First-principles data

crystal of BP with silicon doping of 10^20.35 per cm³, thermally annealed at 700 °C following 1100 °C growth at anion share 0.5 under hydrogen at 10^−1 bar; VASP (PBEsol with hybrid band edges); log₁₀ of the hole density in cm⁻³: 18.48; common logarithm of the solubility per cubic centimeter: 18.64; supersaturation (μ − μ_sat): 0.480 eV
Na2MoO4 [I-42d, #122]; r²SCAN; atomic volume: 16.7 Å^3/atom [expt.: Na2MoO4 (Fd-3m): volume = 13.50 Å³/atom (298 K, diffraction)]
SmPd2Au3 [R3m, #160]; DFT-LDA (remark: 4f moments left out); net magnetization: 0.00 μ_B/atom
DyRhSi [Pnma, #62]; r²SCAN (remark: 4f moments left out); net magnetization: 0.00 μ_B/atom
AlSbO4 [P2_12_12, #18]; r2SCAN+rVV10; formation energy: -2.35 eV/atom
ATO-framework SiO2 at T = 330 K and P = 4 bar, pure Xe; our DFT code (PBE-D4); migration barrier through the crystal: 0.599 RT; log10 of the Henry's law constant in mmol/(g bar): 2.13
cubic BaFeO3 [Pm-3m]; r2SCAN+U; net magnetization: 0.80 μ_B/atom [expt.: saturation moment per atom = 0.7 μB (cubic perovskite, powder, in a saturating field, magnetisation)]
ScVSb [Cmcm, #63]; r2SCAN+rVV10; formation energy: -0.66 eV/atom
PdAu5Cd [Cm], (112) surface; r²SCAN (remark: on the second side of (112), nearest to Pd); H2 dissociation barrier relative to the adsorbed molecule at the r2SCAN level: 0.37 eV; r2SCAN energy of H2 fragments coadsorbed on neighboring sites: -0.06 eV
Na2ZrI6 [R-3]; HSE; calculated direct gap Eg^dir: 2.67 eV
Au3P2 [R-3m, #166], (12-32) facet; r²SCAN; specific surface energy: 0.93 J m⁻²
antiperovskite Ca3AuN; GGA-PBE; formation energy: -0.75 eV/atom
K2HfCl6 [I4/m], S on Cl's site; the study of a defect (r2SCAN+rVV10, against HSE06's band edges); defect formation energy (DFE) with EF at the center of the band gap, under defect-favoring growth conditions: 1.26 eV; photon energy at the emission maximum: 1.68 eV; classical carrier capture barrier ΔEb: 0.50 eV
C center in Ga30In6N36; HSE06 with charge correction, and PBE+U band edges corrected to HSE06; defect level position above Ev: 1.048 eV; photoluminescence energy: 1.21 eV
CsPd2Pb2 [I4/mmm, #139], (001) facet, another termination; r²SCAN; specific surface energy: 0.36 J m⁻²
PtBiSb [Pca2_1, #29]; r2SCAN+rVV10; crystallographic density Dx: 12.10 g/cm^3; decomposition energy (negative if stable): 11 meV atom⁻¹; energy of cohesion: 4.21 eV/atom; electronic DOS g(EF): 0.18 per eV per atom
L10 TiRh; r2SCAN+rVV10; net magnetization: 0.00 μ_B/atom
Au2HfAl [Fm-3m, #225], (110) facet; r2SCAN+rVV10; work function φ: 4.71 eV
Li-O defect in Ga30In6N36; VASP (HSE06 on PBE+U geometries); defect level position above Ev: 0.8007 eV; h⁺ capture barrier: 0.0273 eV; deep-level transient spectroscopy (DLTS) peak temperature: 322 K; radiative capture coefficient for electrons: 0.108 10⁻¹³ cm³/s
NiSe2 [Fd-3m, #227]; r2SCAN+rVV10; crystallographic density Dx: 6.14 g/cm^3; decomposition energy (negative if stable): 29 meV atom⁻¹; energy of cohesion: 3.75 eV/atom; electronic DOS g(EF): 0.40 per eV per atom [expt.: NiSe2 (pyrite, Pa-3): density = 6.72 g/cm³ (powder, 298 K, pycnometry)]
LiGe2N3 [Cmc21]; r²SCAN; calculated direct gap Eg^dir: 1.14 eV [expt.: band gap = 3.9 eV (powder, diffuse reflectance)]
V2Au6AlC [P2/m, #10], compare: mixture; GGA-PBEsol; GGA-PBEsol atomic volume: 14.90 Å^3/atom; PBEsol formation energy: -0.267 eV/atom
LuZrSb [P4/nmm]; GGA-PBE; atomic volume: 24.6 Å^3/atom
Pt3Au on Pt(111) at 25 °C and 1000 Pa; RPBE; lowest second-layer exchange energy: 0.39 eV; ΔE‡(O + H): 1.03 eV; forward activation energy of the OH + H step: 0.29 eV